DFT results

SrAu5Zn (I-4m2) by DFT-PBEsol (remark: without LO-TO splitting) → highest optical phonon frequency at Γ 181 1/cm
cubic ZnS by PBEsol+U+D3(BJ)-ATM (remark: without LO-TO splitting) → highest optical phonon frequency at Γ 295 1/cm; vs measured: highest zone-centre phonon = 277 cm⁻¹ (Raman scattering at room temperature)
ordered Cd0.75Zn0.25Te (Pmm2, orthorhombic) by DFT-PBEsol (remark: without LO-TO splitting) → highest optical phonon frequency at Γ 173 1/cm
NaSbOCl4 (C2/m, monoclinic) by r²SCAN+D3(BJ) (remark: without LO-TO splitting) → highest optical phonon frequency at Γ 810 1/cm
ordered Mg0.25Cd0.25Zn0.5Se0.5S0.5 (C2, monoclinic) by HISS (remark: without LO-TO splitting) → highest optical phonon frequency at Γ 358 1/cm
Pb2ZnSeS2 (C2/c) by MACE-MPA-0 (machine-learned potential) (remark: without LO-TO splitting) → highest optical phonon frequency at Γ 294 1/cm
Rb2TeS2 (Cmc2_1, orthorhombic) by PET-OMat-S (machine-learned potential) (remark: without LO-TO splitting) → highest optical phonon frequency at Γ 331 1/cm
Hf2Lu2O7 (C2/m, monoclinic) by DFT-HSE06 (remark: without LO-TO splitting) → highest optical phonon frequency at Γ 881 1/cm
Zr3S2Se4 (R3), -2% uniaxial strain along [0001] by GFN1-xTB (tight binding) (remark: doubtful: it relaxed to a cell whose proportions differ from the given one's by over 8%; without LO-TO splitting) → highest optical phonon frequency at Γ 259 1/cm
tetragonal rutile SnO2, +3% biaxial strain in the (100) plane, other dimensions held by rigid-ion Morse (force field) (remark: without LO-TO splitting) → highest optical phonon frequency at Γ 786 1/cm; vs measured: unstrained SnO2 (rutile, P42/mnm): highest zone-centre phonon = 776 cm⁻¹ (single crystal, B2g, Raman)
Au6PdCd (I4/mmm, tetragonal), at 6 GPa by DFT-r2SCAN (remark: without LO-TO splitting) → highest optical phonon frequency at Γ 172 1/cm
ordered Rb0.5Cs0.5ScSe2 (P-6m2, hexagonal) by DFT-PBEsol (remark: without LO-TO splitting) → highest optical phonon frequency at Γ 284 1/cm
Si2S3O (C2, monoclinic), +2% biaxial strain in the (010) plane by DFT-r2SCAN (remark: without LO-TO splitting) → highest optical phonon frequency at Γ 952 1/cm
SnIn2S5 (P1, triclinic), on the lattice of In2SnSe5 by PET-MAD-S 1.6 (machine-learned potential) (remark: without LO-TO splitting) → highest optical phonon frequency at Γ 364 1/cm
GaTi4GeN2 (P-6m2, hexagonal) by PET-OMat-S (machine-learned potential) (remark: without LO-TO splitting) → highest optical phonon frequency at Γ 586 1/cm
RhMo4 (R-3m, rhombohedral) by DFT-PBEsol (remark: without LO-TO splitting) → highest optical phonon frequency at Γ 227 1/cm
ordered Hg0.25Cd0.75O (Pmmm, orthorhombic), -1.5% uniaxial strain along [010] by PET-OMat-S (machine-learned potential) (remark: without LO-TO splitting) → highest optical phonon frequency at Γ 380 1/cm
V3HfP2 (I4mm, tetragonal) by DFT-PBEsol (remark: without LO-TO splitting) → highest optical phonon frequency at Γ 425 1/cm
ZrBaN2 (P4/nmm, tetragonal) by PET-MAD-S 1.6 (machine-learned potential) (remark: without LO-TO splitting) → highest optical phonon frequency at Γ 688 1/cm
ZnSn2O2Cl2 (C2/m, monoclinic) by r²SCAN+rVV10 (remark: without LO-TO splitting) → highest optical phonon frequency at Γ 496 1/cm
SnCdNaTlS4 (I-4, tetragonal) by PET-OMAD-S (machine-learned potential) (remark: without LO-TO splitting) → highest optical phonon frequency at Γ 344 1/cm
NiMn2Cr (Fm-3m, cubic) by DFT-PBEsol (remark: doubtful; without LO-TO splitting) → highest optical phonon frequency at Γ 259 1/cm
InSbCl6 (P312) by PET-MAD-S 1.6+D3(BJ) (machine-learned potential) (remark: without LO-TO splitting) → highest optical phonon frequency at Γ 265 1/cm
Fe2RuIrSr2Si4 (C222, orthorhombic) by MACE-MPA-0 (machine-learned potential) (remark: without LO-TO splitting) → highest optical phonon frequency at Γ 374 1/cm